First-principles data

Compound, Symmetry, Case, Functional, Remark, Result, observed
Rb4CdZnSn2, "C2/m, monoclinic", -, r2SCAN, -, average electron effective mass 0.88 m_0, -
CsLiInBi, "R3m, rhombohedral", -, r2SCAN, -, atomic volume 37.7 Å^3/atom, -
CuSiS2Se, "C2/m, monoclinic", -, r2SCAN+rVV10, -, atomic volume 20.6 Å^3/atom, -
Ba4Ga3Pb, "Pmm2, orthorhombic", -, LDA, doubtful: it includes the strain energy of another functional's geometry, formation energy from the elements -0.42 eV/atom, -
NiGe, "I4/mmm, tetragonal", -, BEEF-vdW, -, atomic volume 14.6 Å^3/atom, NiGe (Pnma): volume 13.40 Å³/atom (diffraction)
AuNa2AsS4, "Pmn2_1, orthorhombic", at the lattice parameters of AgNa2AsS4, HSE03, -, theoretical energy gap 1.77 eV, -
In2PAs, "Pm, monoclinic", under biaxial strain of +1.6% in the (001) plane, HSE06, -, theoretical energy gap 0.68 eV, -
TaO2, "P-3m1, trigonal", -, r2SCAN+rVV10, -, atomic volume 12.3 Å^3/atom, TaO2 (I41/a): volume 11.31 Å³/atom (diffraction)
Y6IrS12, "R-3, rhombohedral", -, MACE-MPA-0 (machine-learned potential), -, elastic stiffness constant C11 65.87 GPa; elastic stiffness constant C12 53.85 GPa; elastic stiffness constant C13 47.31 GPa; elastic stiffness constant C33 67.73 GPa; elastic stiffness constant C44 6.32 GPa, -
KSbSeTe, "R3m, rhombohedral", -, HSE06, -, lattice constant a 4.317 Å; lattice parameter c 24.00 Å; crystallographic density Dx 4.725 g/cm³; mean nearest-neighbour distance 3.047 Å, -
LaAu2CuGa2, "P-3m1, trigonal", -, PET-OMat-S (machine-learned potential), -, formation energy from the elements -0.51 eV/atom, -
Ti2CSb, "P6_3/mmc, hexagonal", -, PBEsol, -, formation energy from the elements -0.79 eV/atom, -
Ni5CuGa4, "P4/mmm, tetragonal", under biaxial strain of -2.4% in the (001) plane, PET-OMAD-S (machine-learned potential), -, atomic volume 11.6 Å^3/atom, -
NiCo2Sn2, "Pmma, orthorhombic", -, PBEsol+DMFT, -, largest lasting magnetic moment of any d shell in the paramagnetic regime 0.291 μ_B; highest instantaneous on-site magnetic moment of the d electrons 1.396 μ_B; QP mass enhancement 1.548, -
NaNi2Ga, "P6_3/mmc, hexagonal", -, PBEsol, -, formation energy from the elements -0.01 eV/atom, -
Nb3B4, "Immm, orthorhombic", -, PBEsol, -, atomic volume 10.3 Å^3/atom, volume 10.97 Å³/atom (diffraction)